{"formula": "ordered MgSn0.5Ge0.5O3", "sg": "Cm, monoclinic", "case": "-1.5% (100) biaxial strain", "xc": "PBEsol", "energy relative to the unstrained cell [meV/atom]": 3.603, "mean in-plane stress, positive in tension [GPa]": -3.069}
{"formula": "niobium mononitride", "sg": "P63mc, hexagonal", "xc": "PET-OMat-S (machine-learned potential)", "volume [Å³/atom]": 13.4, "measured": "NbN (Fm-3m): volume 10.50 Å³/atom (diffraction)"}
{"formula": "MgCdZn2O4", "sg": "Amm2", "case": "-1.2% biaxial strain in the (001) plane", "xc": "PBEsol+D3", "volume [Å³/atom]": 13.0}
{"formula": "Cd7S5Se2", "sg": "I-4m2", "case": "+1.12% shear strain between [001] and [110]", "xc": "Stillinger-Weber (force field)", "energy relative to the unstrained cell [meV/atom]": 0.433, "shear stress [GPa]": 0.484}
{"formula": "KCuCrN2", "sg": "P-4m2", "case": "on the lattice of KCuWN2", "xc": "optB88-vdW", "spin polarisation near the Fermi level [%]": 99.74, "largest spin moment on one atom [μB]": 2.226}
{"formula": "TaWSe2Te2", "sg": "P-6m2, hexagonal", "xc": "PBE", "remark": "doubtful: it includes the strain energy of another functional's geometry", "formation energy [eV/atom]": -0.32}
{"formula": "ordered Sn0.5Si0.5O2", "sg": "C2221, orthorhombic", "xc": "PBE", "volume [Å³/atom]": 17.4}
{"formula": "4H-SiC", "sg": "P63mc", "case": "+3% biaxial strain in the (0001) plane, other dimensions held", "xc": "PBE", "remark": "without LO-TO splitting", "highest zone-center phonon frequency [cm-1]": 861, "measured": "unstrained SiC (3-layer polytype, F-43m): highest zone-centre phonon 795 cm⁻¹ (Raman)"}
{"formula": "calcium digermanide", "sg": "P-3m1, trigonal", "xc": "HSE06", "calculated band gap [eV]": 0.00}
{"formula": "ordered InTe0.25Se0.25S0.5", "sg": "P3m1, trigonal", "xc": "PBE+D3(BJ)", "lattice constant a [Å]": 4.038, "lattice constant c [Å]": 16.64, "density [g/cm³]": 5.157, "mean distance to the nearest neighbour [Å]": 2.652, "shortest distance from S to its first shell of neighbours [Å]": 2.577, "longest distance from S to its first shell of neighbours [Å]": 2.579}
{"formula": "CaGa2Si2O8", "sg": "P-3c1", "xc": "PBEsol0", "calculated band gap [eV]": 6.33}
{"formula": "8H-zinc sulphide", "sg": "P63mc, hexagonal", "case": "pressure: 8 GPa", "xc": "LDA", "volume [Å³/atom]": 17.5, "measured": "ZnS (8-layer polytype, P63mc) at ambient pressure: volume 19.71 Å³/atom (diffraction)"}
{"formula": "ordered Cd0.5Zn0.5Se", "sg": "R3m, rhombohedral", "xc": "PET-OMAD-S (machine-learned potential)", "volume [Å³/atom]": 25.2}
{"formula": "MnPtTe2", "sg": "Pmma, orthorhombic", "case": "under uniaxial strain of +1% in the [100] direction", "xc": "HSE06", "largest spin moment on one atom [μB]": 4.148}
{"formula": "ordered CdS0.8Se0.2", "sg": "Cm, monoclinic", "case": "+3% (010) biaxial strain", "xc": "r²SCAN", "lattice constant a [Å]": 14.34, "lattice constant b [Å]": 4.077, "lattice constant c [Å]": 10.59, "density [g/cm³]": 4.747, "mean distance to the nearest neighbour [Å]": 2.583, "shortest distance from Se to its first shell of neighbours [Å]": 2.660}
{"formula": "TaCrCu6", "sg": "P21/m, monoclinic", "xc": "PBE", "net magnetic moment [μB/atom]": 0.00}
{"formula": "tin(II) chloride", "case": "2D sheet, lattice parameters set to PbCl2 values", "xc": "PBEsol", "ionization energy [eV]": 6.58}
{"formula": "SnReS3Se", "sg": "P3m1", "case": "+1.2% uniaxial strain along [0001]", "xc": "LDA", "calculated band gap [eV]": 0.00}
{"formula": "WMoSe2Te2", "sg": "P-6m2", "case": "+2.4% biaxial strain in the (0001) plane", "xc": "LDA", "lowest optical phonon at the zone centre (negative if imaginary) [cm⁻¹]": 29.09}
{"formula": "rutile titania", "sg": "P42/mnm, tetragonal", "case": "[001] axis strained by +2.4%, remaining dimensions unchanged", "xc": "Buckingham (force field)", "energy relative to the unstrained cell [meV/atom]": 7.755, "uniaxial stress, positive in tension [GPa]": 10.00}
{"formula": "LiBiZr2Se6", "sg": "Pmm2, orthorhombic", "xc": "PBEsol", "volume [Å³/atom]": 28.4}
{"formula": "InTe", "sg": "P63/mmc", "xc": "PBEsol+D3(BJ)", "remark": "doubtful: the gap is so narrow that the bands may be crossed or inverted", "calculated smallest direct gap [eV]": 0.405, "measured": "InTe (P63/mmc): band gap 1.8 eV (film, 2 layers, scanning tunnelling spectroscopy)"}
{"formula": "In4GaSc3N8", "sg": "P3m1", "xc": "r²SCAN", "mean electron effective mass [m_e]": 0.20}
{"formula": "Ruddlesden–Popper Ba3Zr2O7", "xc": "SevenNet-l3i5 (machine-learned potential)", "volume [Å³/atom]": 16.7}
{"formula": "demicheleite-(Cl) (bismuth sulfide chloride)", "sg": "Pnma, orthorhombic", "xc": "CHGNet 0.3.0+D3(BJ) (machine-learned potential)", "remark": "doubtful: it relaxed to a cell whose proportions differ from the given one's by over 8%", "volume [Å³/atom]": 23.6, "measured": "volume 25.33 Å³/atom (diffraction)"}
{"formula": "ScInYGaN4", "sg": "P2/m", "case": "+1.6% uniaxial strain along [100], other dimensions held", "xc": "PET-MAD-S 1.6 (machine-learned potential)", "energy relative to the unstrained cell [meV/atom]": 3.024, "uniaxial stress, positive in tension [GPa]": 4.904}
{"formula": "ordered MoS0.25Se0.75Te", "sg": "P3m1, trigonal", "case": "(0001)-plane biaxial strain: +1.6%, cell clamped out of plane", "xc": "LDA", "energy relative to the unstrained cell [meV/atom]": 7.034, "mean in-plane stress, positive in tension [GPa]": 3.111}
{"formula": "LaYAl2O6", "sg": "I-42m, tetragonal", "case": "+0.8% (001) biaxial strain", "xc": "PBEsol", "lattice constant a [Å]": 5.299, "lattice constant c [Å]": 7.496, "density [g/cm³]": 5.960, "mean distance to the nearest neighbour [Å]": 1.995, "shortest distance from O to its first shell of neighbours [Å]": 1.874, "longest distance from O to its first shell of neighbours [Å]": 1.913}
{"formula": "ordered Ga0.25Al0.75As", "sg": "Cm, monoclinic", "case": "ordered Cm structure with 46% unlike-atom pairs", "xc": "HSE06", "calculated band gap [eV]": 2.11, "measured": "Ga0.25Al0.75As (alloy, F-43m): band gap 2.0 eV (300 K, indirect, Schottky barrier photoresponse)"}
{"formula": "ordered Sn0.1Si0.4Ge0.5", "sg": "Imm2, orthorhombic", "xc": "GFN1-xTB (tight binding)", "volume [Å³/atom]": 24.0}
{"formula": "phosphorus", "sg": "Cmce, orthorhombic", "case": "(010)-plane biaxial strain: +2.4%, cell clamped out of plane", "xc": "PBE+D4", "remark": "without LO-TO splitting", "highest zone-center phonon frequency [cm-1]": 444, "measured": "unstrained P (orthorhombic A17 black phosphorus, Cmce): highest zone-centre phonon 467 cm⁻¹ (Raman)"}
{"formula": "AlBi2FeO6", "sg": "R3, rhombohedral", "xc": "PET-OMat-S (machine-learned potential)", "remark": "without LO-TO splitting", "highest zone-center phonon frequency [cm-1]": 666}